compound  symmetry  theory  remark  result  experiment
Cu<sub>4</sub>TaO<sub>4</sub> (copper tantalum oxide)  P1  r²SCAN  -  ρ<sub>calc</sub> 7.15 g/cm³; energy relative to the most stable decomposition products 50 meV per atom; cohesive energy per atom 5.29 eV/atom; DOS at the Fermi level 0.03 per eV per atom  -
Nb<sub>5</sub>Ru<sub>4</sub>B (niobium ruthenium boride)  P-1  r²SCAN  -  formation enthalpy -0.37 eV/atom  -
NaMn2FeO4  Pmn21  r²SCAN+U  -  bulk modulus B<sub>0</sub> 101 GPa  -
CdAlSbSe  R3m  a photovoltaic cell's simulation (drift-diffusion, with HSE06's gap and AMSET on r²SCAN's bands)  -  solar-to-electric conversion efficiency 11.6 %; J–V curve fill factor under solar irradiation 68 %; short-circuit current per unit incident power under solar illumination 397 mA/W; V<sub>oc</sub> under sunlight 0.43 V  -
Ga<sub>3</sub>N<sub>2</sub> (gallium nitride)  Imm2  r²SCAN  -  ρ<sub>calc</sub> 6.18 g/cm³; energy relative to the most stable decomposition products 364 meV per atom; cohesive energy per atom 3.78 eV/atom; DOS at the Fermi level 0.18 per eV per atom  -
intermetallic ZrFeAl<sub>4</sub>  P4/nmm  r²SCAN  -  largest site-resolved magnetic moment 2.56 μ_B; μ_0M_s 0.00 T; modulus of the electron spin polarization P(E<sub>F</sub>) 0.00 %; energy advantage of parallel spin alignment over the best alternative arrangement -5 meV per magnetic atom  -
FrNdZnPo<sub>3</sub>  Cmcm  r²SCAN+rVV10  -  formation enthalpy -1.05 eV/atom  -
CoNbO<sub>4</sub> (cobalt niobium oxide)  I4<sub>1</sub>md  r²SCAN+U  -  bulk modulus B<sub>0</sub> 237 GPa  -
B<sub>2</sub>CO  Pmn2<sub>1</sub>  r²SCAN  -  formation enthalpy -1.00 eV/atom  -
AlMoO<sub>3</sub> (aluminum molybdenum oxide)  P6<sub>3</sub>/mmc  r²SCAN+U  -  formation enthalpy -2.65 eV/atom  -
ScFe<sub>2</sub>GeC  Cmcm  GGA-PBEsol  -  shear modulus 61 GPa; Young's modulus (Y) 165 GPa  -
ZnMnO<sub>2</sub> (zinc manganese oxide)  P3m1  r²SCAN+U  -  stabilisation energy of spiral magnetic order with respect to the lowest-energy collinear order 10.8 meV per magnetic atom; spin-spiral twist rate q 731 ° per nm; spin-spiral period length 2π/q 5 Å; canting angle from collinear alignment of the spin spiral's closest spins that rotate relative to each other 60 °  -
Ga<sub>3</sub>C (gallium carbide)  C2  r²SCAN  -  average volume per atom 15.7 A^3/atom  -
BaMgO2  P3121  r²SCAN+rVV10  -  shear modulus 43 GPa; Young's modulus (Y) 111 GPa  -
intermetallic TiMo<sub>4</sub>Mn<sub>3</sub>(31-42) slab  R-3m  r²SCAN  -  surface formation energy 2.54 J/m2  -
MoBe<sub>2</sub>C<sub>2</sub> (molybdenum beryllium carbide)  P6<sub>3</sub>/mmc  HSE  -  calculated E<sub>g</sub> 0.17 eV  -
MnFe6In4AlO18  P1  r²SCAN+U+rVV10  -  shear modulus 80 GPa; Young's modulus (Y) 211 GPa  -
V<sub>3</sub>O<sub>4</sub> (vanadium oxide)  P2/c  a test of r²SCAN+U's magnetic order (no splitting calculated)  not an altermagnet  mean altermagnetic spin-splitting energy calculated with the HSE06 hybrid functional 0.000 eV  -
Sc<sub>3</sub>NbO (scandium niobium oxide)  Pm-3m  r²SCAN  -  shear modulus 50 GPa; Young's modulus (Y) 130 GPa  -
Ni3AlSn  P63/mmc  r²SCAN  -  average volume per atom 13.8 A^3/atom  -
NaCuVF<sub>7</sub> (sodium copper vanadium fluoride)  C2/c  r²SCAN+U  -  shear modulus 20 GPa; Young's modulus (Y) 53 GPa  -
MnSn(OH)<sub>6</sub>(10-11) slab  R-3  r²SCAN+rVV10  -  surface formation energy 0.67 J/m2  -
CrCl<sub>2</sub> (chromium chloride)  Cmc2<sub>1</sub>  r²SCAN+rVV10  -  average volume per atom 22.4 A^3/atom  CrCl2 (Pnnm): volume 22.88 Å³/atom (diffraction)
Y<sub>2</sub>Te<sub>2</sub>S  C2/c  r²SCAN+rVV10  -  total magnetic moment per atom 0.00 μB/atom  -